Simulation summary

Y₈CoAgAu in Cm by r2SCAN → V/N 27 Å³ per atom
Ta₂NbMo₉ in Immm by optPBE-vdW → V/N 16 Å³ per atom
PbAl2O4 in Ama2 by SevenNet-l3i5 (machine-learned potential) → V/N 15 Å³ per atom [lab value: volume = 14.14 Å³/atom (diffraction)]
NaTl₂AlF₆ in Fm3̄m by r2SCAN+rVV10 → V/N 14 Å³ per atom
HfZrTiNi₄P₄ in Pm by SevenNet-0 (machine-learned potential) → V/N 14 Å³ per atom
Na₄In₄AsP₃ in P1 by SevenNet-l3i5 (machine-learned potential) → V/N 27 Å³ per atom
CaZnO₂ in P3₁21 by r2SCAN → V/N 14 Å³ per atom
BaCu₂AgIn in I4mm by PBEsol → V/N 22 Å³ per atom
BaCa₄Te₅ in C2/m by r2SCAN → V/N 35 Å³ per atom
RbMgBi in P4/nmm by HSE06 → V/N 36 Å³ per atom
HfNiGe₂ in P2₁/m by PET-OMat-S (machine-learned potential) → V/N 16 Å³ per atom
PdAu₂Sn₂ in C2/c by PET-OMat-S (machine-learned potential) → V/N 21 Å³ per atom